Simulation summary

We ran PBEsol on a neutral missing O atom (v_O) (site 3 of 4) in KB2TaO6 in No. 31 (40-atom host supercell) and found that its calculated largest E_g near the Fermi energy is 2.022 eV and its calculated occupied-unoccupied gap is 2.022 eV.

We ran evGW@r2SCAN on Ga3N2P in R3 and found that its calculated largest E_g near the Fermi energy is 1.031 eV and its calculated occupied-unoccupied gap is 1.031 eV.

When a Si-for-N substitution (Si_N) in VNCl4 in No. 2 (1 out of 6) is calculated with rVV10 (remark: doubtful), the calculated largest E_g near the Fermi energy is 0.654 eV.

When a neutral missing Al atom (v_Al) (site 2 of 3) in Ga2Al4AsSb5 in No. 25 (24-atom host supercell) is calculated with r2SCAN, the calculated largest E_g near the Fermi energy is 0.267 eV and the calculated occupied-unoccupied gap is 0.000 eV.

We ran DSH on Ag3TiF7 in No. 160 and found that its calculated largest E_g near the Fermi energy is 5.414 eV and its calculated occupied-unoccupied gap is 5.414 eV.

When a C-for-O substitution (C_O) (6-fold site) in BaZrO3 in No. 140 (C doping level: 4.17%) is calculated with CAM-B3LYP, the calculated largest E_g near the Fermi energy is 5.358 eV, the calculated occupied-unoccupied gap is 5.358 eV, the net magnetic moment of the simulation cell (spin only) is 2 μ_B and the largest on-site spin moment is 0.745 μ_B. Measurements on undoped BaZrO3 (Pm-3m) find a band gap of 4.93 eV (powder, diffuse reflectance).

When InGaAl2P4 in P-4m2 is calculated with HSE06, the calculated largest E_g near the Fermi energy is 2.224 eV and the calculated occupied-unoccupied gap is 2.224 eV.

When B substituting for Zn (site 1 of 4) in Cd2Zn4SeTe5 in P1 (1 in 8) is calculated with PBEsol, the calculated largest E_g near the Fermi energy is 0.438 eV and the calculated occupied-unoccupied gap is 0.000 eV.

We ran HSE06 on Ni6V6O19Cl2 in P1 (far pair) (remark: doubtful) and found that its calculated largest E_g near the Fermi energy is 2.171 eV, its calculated occupied-unoccupied gap is 2.171 eV, its net magnetic moment of the simulation cell (spin only) is 12 μ_B and its largest on-site spin moment is 1.753 μ_B.

When a Sr-for-Ca substitution (Sr_Ca) in cubic perovskite RbCaH3 (1 out of 8) is calculated with HSE06, the calculated largest E_g near the Fermi energy is 4.317 eV and the calculated occupied-unoccupied gap is 4.317 eV.

We ran HSE06 on Ag substituting for Cd (site 5 of 7) in Cd7Se6Te in R3m (1 in 21) (remark: doubtful) and found that its calculated largest E_g near the Fermi energy is 1.019 eV.

When AsTe2 in No. 4 is calculated with B1WC (remark: doubtful), the calculated largest E_g near the Fermi energy is 0.522 eV and the calculated occupied-unoccupied gap is 0.522 eV.